DFT results

When ordered In0.8Al0.2P0.6Sb0.4 (Imm2, No. 44) (at 4 GPa) is calculated with PBEsol, the softest optical mode frequency at q = 0 (negative if unstable) is 18.89 cm⁻¹.

We ran HSE06+D3(BJ) on Br3ClV (Pmn21, No. 31) (at 2 GPa) and found that its computed E_gap is 1.82 eV.

We ran HSE06 on PtS (P42/m) (-0.75% biaxial strain in the (001) plane) and found that its softest optical mode frequency at q = 0 (negative if unstable) is 86.00 cm⁻¹.

We ran r2SCAN on rock-salt SrO (Fm-3m) and found that its cell parameter a is 5.170 Å, its volumetric mass density is 4.982 g/cm³, its average nearest-neighbour interatomic distance is 2.585 Å and its minimum distance from Sr to any other atom is 2.585 Å. Experiment gives it a = 5.16 Å (rocksalt, 298 K) and a density of 5.04 g/cm³.

We ran PBEsol on Sb2Ta (Immm, No. 71) and found that its heat of formation is 0.49 eV atom⁻¹.

When Cu3GaLa2O6 (C2/m, No. 12) is calculated with MACE-MPA-0+D3(BJ) (machine-learned potential) (remark: doubtful: the cell and its end members may not have kept one structure), the mixing enthalpy with respect to R-3m LaCuO2 and R-3m GaCuO2 is 103.4 meV/atom.

When Cl2HgMn (C2/m, No. 12) is calculated with SevenNet-0 (machine-learned potential) (remark: doubtful: it relaxed to a cell whose proportions differ from the given one's by over 8%), the volume is 31.0 Å³/atom.

We ran optB88-vdW on H2HfTe (R-3m, No. 166) (remark: doubtful: the gap is so narrow that the bands may be inverted) and found that its mh* (harmonic average over directions) is 0.295 mₑ.

We ran r2SCAN on ordered Ga0.25In0.75As (P2/m, No. 10) and found that its D(E) averaged from about 0.2 eV below to about 0.2 eV above EF is 0.361 states/eV per atom.

We ran HSE06 on PdPtTi6 (Pm-3, No. 200) and found that its volume is 15.8 Å³/atom.

When BaGa3In (I4mm, No. 107) (on the lattice of BaGa3Al) is calculated with PBEsol, the D(E) averaged from about 0.2 eV below to about 0.2 eV above EF is 0.293 states/eV per atom.

When ordered In0.8Ga0.2N (Immm, No. 71) is calculated with AM05 (remark: doubtful: the gap is so narrow that the bands may be crossed or inverted), the computed direct band gap is 0.110 eV. In experiments on In0.8Ga0.2N (alloy, P63mc), the band gap is 0.98 eV (film, 10 K, photoluminescence).

When Ni2Si2Ti (I4/mmm, No. 139) is calculated with optB86b-vdW, the volume is 12.9 Å³/atom.

We ran PBEsol on IrO3 (P6322) and found that its volume is 10.4 Å³/atom.

We ran LDA on CGaMn2 (C2/m, No. 12) and found that its D(E) averaged from about 0.2 eV below to about 0.2 eV above EF is 0.883 states/eV per atom, its average electron speed at the Fermi level is 2.201 10⁵ m/s, its DOS spin polarization near EF is -42.56 % and its largest atomic spin magnetic moment is 1.823 Bohr magnetons. When CGaMn2 (P63/mmc) is measured, the ordered moment is 1.51 μB (film, 150 nm, for Mn, 300 K, neutron diffraction).

When Hf4N (Pm-3m, No. 221) (-2.25% uniaxial strain along [001]) is calculated with HSE06, the softest optical mode frequency at q = 0 (negative if unstable) is 81.41 cm⁻¹.

We ran r2SCAN+rVV10 on CuPt-ordered In0.5Al0.5P (R3m, No. 160) (at 1 GPa) and found that its volume is 22.5 Å³/atom.

When Ag3LiS2Se2Ti (Cmm2, No. 35) is calculated with r2SCAN+D3(BJ)-ATM (remark: doubtful), the me* is 1.76 mₑ.

We ran r2SCAN+rVV10 on Zr6CN5 (R32) and found that its D(E) averaged from about 0.4 eV below to about 0.4 eV above EF is 0.564 states/eV per atom.

When As2In3Sb (Cmc21, No. 36) is calculated with PBEsol, the heat of formation is -0.13 eV atom⁻¹.

We ran HSE06 on Ba3Pd3Zn3GaSi2 (Cm) and found that its heat of formation is -0.56 eV atom⁻¹.

When Cu2Al (Cmc21) is calculated with PBEsol (remark: without LO-TO splitting), the ω_max(Γ) is 338 cm⁻¹.

When CuO4S (I-4, No. 82) (on the lattice of AgSO4) is calculated with PBEsol, the net magnetic moment μ is 0.17 μ_B/atom.

When Ag2Ca3Zn (P4/mmm, No. 123) is calculated with PBEsol, the bulk resistivity × MFP, c direction is 9.411 10⁻¹⁶ Ω m².